Simulation summary

- Al₄Cu₂MoNb [P4̄m2, No. 115]: r²SCAN volume 14.6 Å³ per atom
- RuLiC₂O₆ [R3̄, No. 148]: PBEsol volume 9.1 Å³ per atom
- La₂AsN [P4/mmm, No. 123], +1.2% uniaxial strain parallel to [110]: PBEsol+D3 volume 23.6 Å³ per atom
- CuNi₂Mo [I4/mmm, No. 139]: PBEsol volume 11.8 Å³ per atom
- Cs2BaO2 [P-1]: PBEsol volume 28.9 Å³ per atom
- AuCoBa₂N [P4/mmm, No. 123]: PET-OMat-S (machine-learned potential) volume 24.1 Å³ per atom
- Zn₂Hg₃Se₅ [Cm, No. 8]: PBEsol volume 26.1 Å³ per atom
- MoAl2 [I4/mmm]: HISS volume 15.1 Å³ per atom
- Pb₅SrSe₆ [C2/m, No. 12]: HSE06 volume 29.7 Å³ per atom
- Na2ZnTiTe4 [I-4]: r²SCAN volume 35.0 Å³ per atom
- C7H8N4S [P21], at 2 GPa: r²SCAN+D3(BJ) volume 8.6 Å³ per atom; vs measured: C7H8N4S (P21) at ambient pressure: volume = 10.49 Å³/atom (296 K, diffraction)
- Ni₆Ta₇ [R3̄m, No. 166]: HSE06 volume 14.3 Å³ per atom
- Pt₄Sr₂Si₃ [I4̄m2, No. 119], -3% biaxial strain parallel to (100): MACE-MPA-0 (machine-learned potential) volume 19.3 Å³ per atom
- TiTlBr6 [R-3]: PBEsol volume 29.1 Å³ per atom
- CH₃Cl₃Sn [Pnma, No. 62]: MACE-MPA-0+D3(BJ) (machine-learned potential) volume 20.9 Å³ per atom; vs measured: volume = 20.38 Å³/atom (293 K, diffraction)
- InB₆As₇ [R3, No. 146]: HSE06 volume 15.2 Å³ per atom
- MnN [I4/mmm]: LDA volume 8.1 Å³ per atom
- Pd₅Ni₇Ti₂Sc₂ [I4̄2m, No. 121], -3% biaxial strain parallel to (001): MACE-MPA-0 (machine-learned potential) volume 13.3 Å³ per atom
- WMoB₄ [R3̄m, No. 166], R3̄m site ordering, fraction of unlike pairs = 14%: PET-OMat-S (machine-learned potential) volume 9.2 Å³ per atom
- Cu3Se2 [R32], at 4 GPa: HISS volume 16.2 Å³ per atom; vs measured: Cu3Se2 (P-421m) at ambient pressure: volume = 17.56 Å³/atom (diffraction)
- Ga₂Co₄MnV [R3̄m, No. 166], +3% biaxial strain parallel to (0001): r²SCAN volume 12.2 Å³ per atom
- MoP₂ (molybdenum diphosphide) [C2/m, No. 12], -2.4% uniaxial strain parallel to [001]: PBEsol volume 14.2 Å³ per atom
- AlPd₆Y₂ [C2/m, No. 12]: MACE-MPA-0 (machine-learned potential) volume 18.3 Å³ per atom
- Al₅NAs₂Sb₂ [Cm, No. 8], at 1 GPa: PBEsol volume 22.4 Å³ per atom
- Zr₄SiC₅ [R3m, No. 160]: r²SCAN+rVV10 volume 15.1 Å³ per atom
- Mo (molybdenum): LAK volume 16.3 Å³ per atom; vs measured: volume = 15.59 Å³/atom (diffraction)
- Sn₂Ir [Fm3̄m, No. 225], -0.75% biaxial strain parallel to (110): LDA volume 21.0 Å³ per atom; vs measured: unstrained Sn2Ir (Fm-3m): volume = 21.22 Å³/atom (diffraction)
- BaLa2Ir [R-3m], -1% biaxial strain in the (0001) plane: HSE06 volume 41.4 Å³ per atom
- Zr₃Hf₂Se₄Te₆ [Cm, No. 8], -1.5% uniaxial strain parallel to [100]: rev-vdW-DF2 volume 27.9 Å³ per atom
- Ga₂Au₃Sr [P6/mmm, No. 191]: HSE06 volume 20.8 Å³ per atom
- VHfTi₂N₄ [R3m, No. 160], +1.5% biaxial strain parallel to (0001): MACE-MPA-0 (machine-learned potential) volume 10.1 Å³ per atom
- Co4Si [I4/m], spins alternating (001) planes: PBEsol volume 10.0 Å³ per atom